Computed values

formula & symmetry & system & theory & remark & result & observed \\
\hline
In-Y-Li compound InY6Li & P-6m2 & - & PBE & - & DOS near EF (about ±0.2 eV) 1.461 states/eV per atom; shear modulus (VRH average) 20.10 GPa; E_VRH 51.52 GPa; C11 66.59 GPa; C12 31.83 GPa; C13 22.52 GPa & - \\
TiZrS2Se2 & P3m1 & - & PET-OMat-S+D3(BJ) (machine-learned potential) & - & volume per atom 21.3 Å^3/atom & - \\
Si3C2Ge & P3m1 & - & PBE & - & DOS near EF (about ±0.2 eV) 0.202 states/eV per atom & - \\
ZnSe & Fm-3m & - & RPBE & - & volume per atom 20.1 Å^3/atom & ZnSe (F-43m): volume 22.55 Å³/atom (diffraction) \\
Cd2SeTe & P3m1 & - & PET-OMat-S (machine-learned potential) & - & lowest zone-centre optic mode frequency (negative when imaginary) 31.59 cm-1 & - \\
W4SeTe7 & Pm & - & LDA & - & volume per atom 23.9 Å^3/atom & - \\
hafnium zirconium carbide (Hf3ZrC4) & P4/mmm & on the lattice of Hf3TiC4 & PBEsol & - & DOS near EF (about ±0.2 eV) 0.140 states/eV per atom & - \\
ScGa2AlN4 & P3m1 & +3.6% biaxial strain in the (0001) plane & GW (G0W0@PBE) & - & calculated Eg 2.87 eV & - \\
Al3NPAs & P3m1 & - & LDA & - & lowest zone-centre optic mode frequency (negative when imaginary) 72.68 cm-1 & - \\
Sn3Ge3Se3TeS2 & Amm2 & at 1.5 GPa & WC & doubtful: so small a gap may close between the k-points & calculated Eg 0.03 eV & - \\
Fe2BSb & P2_1 & +0.75% biaxial strain in the (001) plane & MACE-MPA-0 (machine-learned potential) & - & volume per atom 14.0 Å^3/atom & - \\
gold tin antimonide (AuSn2Sb2) & C2/c & - & PET-OMat-S (machine-learned potential) & - & formation energy -0.02 eV per atom & - \\
Ag2CoSn & Pm & spins ferromagnetic & LDA & - & DOS near EF (about ±0.4 eV) 0.805 states/eV per atom; DOS spin polarization near EF -53.22 %; maximum spin magnetic moment on a single atom 1.258 μ_B & - \\
zirconium trisulphide (ZrS3) & P2_1/m & +2% biaxial strain in the (001) plane, other dimensions held & GFN1-xTB (tight binding) & doubtful: it relaxed to a cell whose proportions differ from the given one's by over 8%; without LO-TO splitting & maximum zone-center phonon frequency (no LO-TO splitting) 494 cm-1 & unstrained ZrS3 (monoclinic ZrS3 type, P21/m): highest zone-centre phonon 527 cm⁻¹ (Raman spectroscopy) \\
NbSTe & P-6m2 & - & r2SCAN+D3(BJ) & - & DOS near EF (about ±0.2 eV) 1.099 states/eV per atom & - \\
KLaSn2O6 & P4/mmm & - & PBEsol & - & volume per atom 13.4 Å^3/atom & - \\